DFT results

Crystal & Space group & System & Functional & Remark & Result & measured \\
\hline
MgHgZnSe$_{3}$ & P3m1 & - & GGA-PBE & doubtful & N(E) within ~0.2 eV of E$_{F}$ 0.248 states/eV per atom & - \\
SnSb$_{2}$Te$_{4}$ & I$\bar{4}$m2 & under an applied pressure of 4 GPa & LDA & doubtful & N(E) within ~0.2 eV of E$_{F}$ 0.253 states/eV per atom & - \\
antiperovskite Ti$_{3}$TlC & - & - & optB88-vdW & - & N(E) within ~0.2 eV of E$_{F}$ 0.871 states/eV per atom & - \\
ZnSiN$_{2}$ & P$\bar{6}$m2 & - & GGA-PBEsol & doubtful & N(E) within ~0.2 eV of E$_{F}$ 0.092 states/eV per atom & - \\
MoGa$_{7}$ & Fm$\bar{3}$m & - & GGA-PBEsol & - & N(E) within ~0.2 eV of E$_{F}$ 0.702 states/eV per atom & - \\
Co$_{2}$GeSi & P4/mmm & - & SCAN & - & N(E) within ~0.2 eV of E$_{F}$ 0.349 states/eV per atom; Fermi velocity averaged over the Fermi surface 5.066 10⁵ m/s; spin polarization around the Fermi energy -18.27 %; maximum site-projected spin moment 0.804 μ_B & - \\
B2 NiMn & Pm-3m & - & LDA & - & N(E) within ~0.2 eV of E$_{F}$ 0.930 states/eV per atom; Fermi velocity averaged over the Fermi surface 3.066 10⁵ m/s; spin polarization around the Fermi energy -46.34 %; maximum site-projected spin moment 3.180 μ_B & - \\
Mo2Pt & R32 & - & optB86b-vdW & - & N(E) within ~0.2 eV of E$_{F}$ 0.842 states/eV per atom & - \\
PdGe & F$\bar{4}$3m & - & PW91 & - & N(E) within ~0.2 eV of E$_{F}$ 0.485 states/eV per atom; Fermi velocity averaged over the Fermi surface 8.774 10⁵ m/s & - \\
Ag$_{2}$CoSn & Fm$\bar{3}$m & - & r²SCAN & - & N(E) within ~0.2 eV of E$_{F}$ 1.407 states/eV per atom; Fermi velocity averaged over the Fermi surface 2.055 10⁵ m/s; spin polarization around the Fermi energy -82.44 %; maximum site-projected spin moment 1.842 μ_B & - \\
YZrS2 & R-3m & at 6 GPa & GGA-PBE & - & N(E) within ~0.2 eV of E$_{F}$ 0.453 states/eV per atom; Fermi velocity averaged over the Fermi surface 7.571 10⁵ m/s & - \\
GaSn & P63/mmc & - & r²SCAN & - & N(E) within ~0.2 eV of E$_{F}$ 0.407 states/eV per atom; Fermi velocity averaged over the Fermi surface 11.37 10⁵ m/s & - \\
Sn$_{3}$As$_{2}$ & Pn$\bar{3}$m & - & r²SCAN & doubtful: the k-mesh, or the interpolation on it, may be too coarse & N(E) within ~0.2 eV of E$_{F}$ 0.255 states/eV per atom & - \\
ZrPt$_{2}$NiSi$_{4}$ & Pm & - & GGA-PBE & - & N(E) within ~0.2 eV of E$_{F}$ 0.550 states/eV per atom & - \\
MoRu$_{2}$Al & Fm$\bar{3}$m & - & GGA-PBEsol & - & N(E) within ~0.2 eV of E$_{F}$ 0.912 states/eV per atom; Fermi velocity averaged over the Fermi surface 2.516 10⁵ m/s & - \\
PbOS & P4/nmm & at the lattice parameters of MoOS & LDA+U & - & N(E) within ~0.2 eV of E$_{F}$ 0.586 states/eV per atom & - \\
PdNi & C2/m & - & GGA-PBEsol & - & N(E) within ~0.2 eV of E$_{F}$ 1.549 states/eV per atom; spin polarization around the Fermi energy -74.43 %; maximum site-projected spin moment 0.845 μ_B & - \\
NiS & P6$_{3}$/mmc & at the lattice parameters of NiSe & GGA-PBEsol & - & N(E) within ~0.2 eV of E$_{F}$ 0.835 states/eV per atom; Fermi velocity averaged over the Fermi surface 3.492 10⁵ m/s; maximum site-projected spin moment 0.000 μ_B & unstrained NiS (P63/mmc): ordered moment 1.66 μB (for Ni, 4.2 K, neutron powder diffraction) \\
gray antimony (Sb) & - & under an applied pressure of 4 GPa & GGA-PBEsol & doubtful & N(E) within ~0.2 eV of E$_{F}$ 0.113 states/eV per atom & - \\
AlB2-type NbB2 & P6/mmm & -1% uniaxial strain along [0001] & rev-vdW-DF2 & - & N(E) within ~0.2 eV of E$_{F}$ 0.328 states/eV per atom; Fermi velocity averaged over the Fermi surface 8.373 10⁵ m/s & - \\
Nb & - & +1% isotropic strain within the (001) plane & GGA-PBE & - & N(E) within ~0.2 eV of E$_{F}$ 1.569 states/eV per atom; Fermi velocity averaged over the Fermi surface 5.396 10⁵ m/s; elastic strain energy 2.376 meV atom⁻¹; mean biaxial stress (tension positive) 2.192 GPa & - \\
Si$_{2}$CGe & R3m & +3% isotropic strain within the (0001) plane & GGA-PBEsol & - & N(E) within ~0.2 eV of E$_{F}$ 0.073 states/eV per atom; elastic strain energy 17.88 meV atom⁻¹; mean biaxial stress (tension positive) 5.737 GPa & - \\
WAl & P$\bar{6}$m2 & - & rSCAN & - & N(E) within ~0.2 eV of E$_{F}$ 0.561 states/eV per atom; Fermi velocity averaged over the Fermi surface 6.641 10⁵ m/s & - \\
tetragonal NbHfSr₂O₆ & P4/mmm & - & vdW-DF-cx & - & N(E) within ~0.2 eV of E$_{F}$ 0.225 states/eV per atom & - \\